First-principles data

Q: What does HSE06 give for CuAgCr2Ti2S8 (Imm2) (uniaxial [100] strain of +2%)?
A: The calculated band-gap energy is 0.57 eV.

Q: What does PBE give for PbNdZnTaO6 (F-43m)?
A: The magnetic moment per atom is 0.30 Bohr magnetons per atom.

Task: estimate the GFN1-xTB (tight binding) result for SnGe (Pm) (sheared by +3.38% between the [010] and [001] axes).
Answer: ΔE vs. the undeformed cell 2.291 meV per atom and shear stress τ 0.729 GPa

Task: estimate the MACE-MPA-0+D3(BJ) (machine-learned potential) result for InAlO3 (Cm).
Answer: VRH shear modulus G 46.37 GPa, Young's modulus (Voigt–Reuss–Hill average) 127.2 GPa, Poisson's ratio (Voigt–Reuss–Hill average) 0.372, longitudinal wave speed c_L in a polycrystal 6.444 km/s, transverse elastic wave velocity in the polycrystal 2.909 km/s and elastic Debye temperature θ_D 432.6 K

Task: estimate the LDA result for t-Te (+2.4% (0001) biaxial strain) (remark: doubtful: the gap is so narrow that the bands may be crossed or inverted).
Answer: calculated band-gap energy 0.06 eV
Measurements on unstrained Te (P3221) find a band gap of 0.33 eV.

Task: estimate the revPBE result for cubic double perovskite Ba2YRuO6.
Answer: largest local spin magnetic moment μ_spin 1.847 μ_B
Experiment gives it an ordered moment of 2.56 μB (powder, for Ru, 5 K, elastic neutron scattering).

Q: What does PBEsol give for Li2TaNbO6 (R3) (-0.75% (11-20) biaxial strain)?
A: The cell length a is 5.115 Å, the c lattice constant is 13.69 Å, the theoretical density is 6.125 g/cm3, the mean nearest-neighbour (NN) spacing is 1.927 Å, the shortest Nb–neighbor distance in the first coordination shell is 1.894 Å and the distance from niobium to the furthest atom in its first coordination sphere is 2.086 Å.

Task: estimate the PBE result for rhombohedral Sb (R-3m) (at 8 GPa).
Answer: cell volume per atom 27.2 A^3/atom
Measurements on Sb (R-3m) at ambient pressure find a volume of 30.14 Å³/atom (diffraction).

Q: What does PBEsol give for beta-Ga2O3 (C2/m) (uniaxial [100] strain of +3%)?
A: The distance from gallium to the furthest atom in its first coordination sphere is 2.069 Å and the mean ε_trans is -0.891 %.

Task: estimate the PBEsol result for TiVO4 (I-4m2) (pressure: 4 GPa).
Answer: electronic DOS in a window of about ±0.2 eV centered on the Fermi energy 0.489 states/eV per atom, near-E_F spin polarization 86.18 % and largest local spin magnetic moment μ_spin 0.673 μ_B

Q: What does PBEsol give for antiperovskite Fe3RhN (Pm-3m) (-1% biaxial strain in the (001) plane)?
A: The magnetic moment per atom is 1.55 Bohr magnetons per atom.
When unstrained Fe3RhN (Pm-3m) is measured, the saturation moment per atom is 1.66 μB (powder, saturation magnetisation).

Task: estimate the RPBE result for TiMoC (P3m1) (remark: doubtful: it includes the strain energy of another functional's geometry).
Answer: E_f -0.47 eV per atom

Task: estimate the PBEsol result for MnFeCoNi (Pmm2) (+1.6% strain along the [100] axis, no transverse cell relaxation).
Answer: calculated band-gap energy 0.00 eV

Task: estimate the PBEsol result for LuBiAl2O6 (Fm-3m).
Answer: electron effective mass m* 0.24 m_0

Task: estimate the PBEsol result for Ge2ZrNbO6 (Pmm2).
Answer: electronic DOS in a window of about ±0.2 eV centered on the Fermi energy 0.217 states/eV per atom

Q: What does PBE give for CaPd2As2 (I4/mmm) (on the lattice of LaPd2As2)?
A: The electronic DOS in a window of about ±0.2 eV centered on the Fermi energy is 0.413 states/eV per atom.

Task: estimate the GFN1-xTB (tight binding) result for In4P3As (Amm2).
Answer: cell volume per atom 26.9 A^3/atom

Q: What does optB88-vdW give for LiCuFBr (P3m1) (remark: doubtful: it relaxed to a cell whose proportions differ from the given one's by over 8%)?
A: The lowest q = 0 optical phonon frequency ν_opt (minus sign if imaginary) is -148.6 cm^-1.

Task: estimate the LDA result for t-Se (pressure: 6 GPa) (remark: doubtful: the gap is so narrow that the bands may be crossed or inverted).
Answer: calculated band-gap energy 0.11 eV
When Se (P3121) at ambient pressure is measured, the band gap is 1.74 eV.

Task: estimate the LDA result for WMoS2Te2 (P-6m2) (remark: without LO-TO splitting).
Answer: maximum zone-center phonon frequency (no LO-TO splitting) 438 cm^-1

Task: estimate the PBEsol result for Cs3Cl2Br (Immm) (-3.6% uniaxial strain along [100]).
Answer: lowest q = 0 optical phonon frequency ν_opt (minus sign if imaginary) 40.09 cm^-1, ⟨ε_∞⟩ 2.574 and mean long-wavelength refractive index 1.604

Task: estimate the PBE+U result for La4TiCr2O12 (R-3).
Answer: magnetic moment per atom 0.00 Bohr magnetons per atom

Q: What does MACE-MPA-0 (machine-learned potential) give for PdNi3Si8 (P4/mmm)?
A: The elastic stiffness c44 is 26.49 GPa.

Q: What does rev-vdW-DF2 give for PbSnSSe (Amm2) (uniaxial [100] strain of +0.8%)?
A: The cell length a is 4.324 Å, the b lattice parameter is 4.193 Å, the c lattice constant is 11.73 Å, the theoretical density is 6.824 g/cm3, the mean nearest-neighbour (NN) spacing is 2.725 Å and the shortest Se–neighbor distance in the first coordination shell is 2.697 Å.

Q: What does PBE0@PBE give for Hf2ZrS6 (R-3) (+2.25% (0001) biaxial strain)?
A: The calculated band-gap energy is 2.55 eV.

Q: What does Stillinger-Weber (force field) give for Zn2SSe (P-4m2) (+2% biaxial strain in the (001) plane)?
A: The ΔE vs. the undeformed cell is 5.302 meV per atom and the average in-plane stress (tensile positive) is 1.960 GPa.

Task: estimate the MACE-MPA-0 (machine-learned potential) result for HfZr3N4 (P-6m2).
Answer: E_f -1.72 eV per atom

Q: What does r2SCAN give for Li2MnGeO5 (P4/nmm)?
A: The magnetic moment per atom is 0.00 Bohr magnetons per atom.

Task: estimate the r2SCAN result for Mn2PBr (P3m1).
Answer: magnetic moment per atom 0.01 Bohr magnetons per atom

Q: What does PBE give for Zr2TiVSi4 (Pmmm)?
A: The electronic DOS in a window of about ±0.2 eV centered on the Fermi energy is 0.549 states/eV per atom.

Q: What does r2SCAN give for Na2TaNbO6 (Fm-3m) (uniaxial [110] strain of +1%)?
A: The ΔE vs. the undeformed cell is 0.873 meV per atom and the uniaxial stress (+ tensile, − compressive) is 2.454 GPa.

Task: estimate the PET-OMat-S (machine-learned potential) result for Ir7Ni (C2/m) (-1.2% biaxial strain in the (100) plane).
Answer: ΔE vs. the undeformed cell 9.002 meV per atom and average in-plane stress (tensile positive) -8.755 GPa